First-principles data

Formula; Symmetry; System; Theory; Remark; Result; experimental value
monoclinic ordered PbS0.625Se0.125Te0.25; #10; +4.5% axial strain in the [001] direction; DFT-PBEsol; -; volume 28.1 Å³ per atom; -
tetragonal Ag2Cu2TiS4; #121; -; B3LYP; -; calculated band gap 2.83 eV; -
Gd2BiO2; I4/mmm; +4.5% shear strain between [001] and [100]; DFT-PBEsol; -; net moment 2.79 μB per atom; -
tetragonal FePt2Ga; #123; -; DFT (LDA); doubtful; "magnetocrystalline anisotropy (positive for an easy axis) 0.533 meV/atom; magnetocrystalline anisotropy per volume (positive for an easy axis) 6.274 MJ/m³"; -
zirconium nickel tin half-Heusler; -; -; DFT-PBEsol; -; volume 18.6 Å³ per atom; volume = 18.91 Å³/atom (diffraction)
trigonal PtSn4S10; #164; -; rev-vdW-DF2; -; energy of formation -0.50 eV per atom; -
Sc2OsCu; P4/mmm; -; DFT (LDA); -; "density of states within about 0.2 eV of the Fermi level 0.589 states/eV per atom; mean Fermi velocity 4.523 10⁵ m/s"; -
cubic FeIr3; #221; +1.5% axial strain in the [110] direction; PBEsol+SOC; -; "density of states within about 0.4 eV of the Fermi level 1.087 states/eV per atom; largest spin moment on one atom 2.307 μB; largest orbital moment on one atom, in size 0.081 μB"; -
Mn5Pt; Cmmm; -; DFT-r2SCAN; -; volume 14.6 Å³ per atom; -
orthorhombic cesium oxide; #58; -; SCAN; -; calculated smallest direct gap 1.557 eV; Cs2O (R-3m): smallest direct gap = 2.2 eV (powder, 4.2 K, optical absorption)
cubic Fe3As; #223; -; DFT-r2SCAN; -; volume 12.4 Å³ per atom; -
hexagonal WMo2Ru3; #187; -; TASK; -; density of states within about 0.2 eV of the Fermi level 0.793 states/eV per atom; -
orthorhombic nickel monophosphide; #62; keeping the RuP lattice; SG4; -; density of states within about 0.4 eV of the Fermi level 0.577 states/eV per atom; -
AgPtAu6; I4/mmm; +0.75% biaxial strain in the (110) plane; DFT-r2SCAN; -; strain normal to the (110) plane -1.113 %; -
monoclinic ordered Hf0.8Zr0.2S2; #12; +3% shear, axes [010] and [001]; r²SCAN+D3(BJ); -; "mean distance to the nearest neighbour 2.526 Å; shortest distance from Zr to its first shell of neighbours 2.543 Å; longest distance from Zr to its first shell of neighbours 2.570 Å"; -
orthorhombic AuRhGeS4; #74; -; DFT-PBEsol; -; calculated smallest direct gap 0.674 eV; -
Cd3Zn2Se4Te; R3m; -; Stillinger-Weber (force field); -; bulk modulus 58 GPa; -
cubic MgYCu2; #225; -; DFT-r2SCAN; -; volume 18.1 Å³ per atom; -
hexagonal PtCoAl; #189; -; DFT-PBEsol; -; calculated band gap 0.00 eV; -
AgGa2S3I; Cm; -; DFT-r2SCAN; -; volume 24.7 Å³ per atom; -
orthorhombic carbon disulfide; #64; at 1 GPa; PBEsol+D3; -; hole mass (harmonic mean over directions) 1.190 m_e; -
rhombohedral rhenium triboride; #166; -; SCAN; -; density of states within about 0.2 eV of the Fermi level 0.301 states/eV per atom; -
Na2CrO4; R-3; -1% biaxial strain in the (0001) plane; DFT-PBEsol; -; static permittivity 6.2; -
rhombohedral Co2Pt3; #166; -; PET-OMat-S (machine-learned potential); -; volume 14.0 Å³ per atom; -